DFT results

Formula & Space group & System & Theory & Remark & Atomic volume [Å³/atom] & lab value \\
\hline
platinum silicide (Pt2Si) & I4/mmm & +2.4% biaxial strain in the (100) plane & HSE06 hybrid DFT & - & 16 & unstrained Pt2Si (I4/mmm): volume 15.49 Å³/atom (diffraction) \\
platinum nickel sulfide (PtNiS4) & C2/m & - & DFT-LDA & - & 15 & - \\
manganese zinc oxide (Mn3ZnO4) & P-43m & - & r2SCAN meta-GGA & not the ground state & 13 & - \\
lanthanum titanium niobium germanide (La2TiNbGe2) & P-4m2 & -1% biaxial strain in the (001) plane & HISS & - & 24 & - \\
Nb2Al intermetallic & Fmmm & - & PET-MAD-S 1.6 (machine-learned potential) & - & 17 & - \\
NaCsPH & P3m1 & at 1 GPa & MACE-MPA-0+D3(BJ) (machine-learned potential) & - & 24 & - \\
Li3SbS4 & P-43m & - & optB88-vdW & - & 22 & - \\
γ'-MoC & P63/mmc & - & PET-OMat-S (machine-learned potential) & - & 10 & - \\
V2Rh3 & Immm & at 12 GPa & r²SCAN+SOC & - & 13 & - \\
Ta4SbC2As & P-6m2 & - & r2SCAN meta-GGA & - & 15 & - \\
scandium indium yttrium nitride (Sc2InYN4) & R-3m & - & MS1 & - & 13 & - \\
InAlP2 & P3m1 & - & r2SCAN meta-GGA & - & 23 & - \\
ScCsSeTe & R3m & - & MACE-MPA-0 (machine-learned potential) & - & 33 & - \\
nickel gallium selenide (NiGa2Se4) & I-42m & - & GGA-PBEsol & - & 22 & - \\
SbOCl2Br & C2/m & - & vdW-DF-C09 & - & 23 & - \\
RbAgPo & P4/nmm & - & r2SCAN meta-GGA & - & 35 & - \\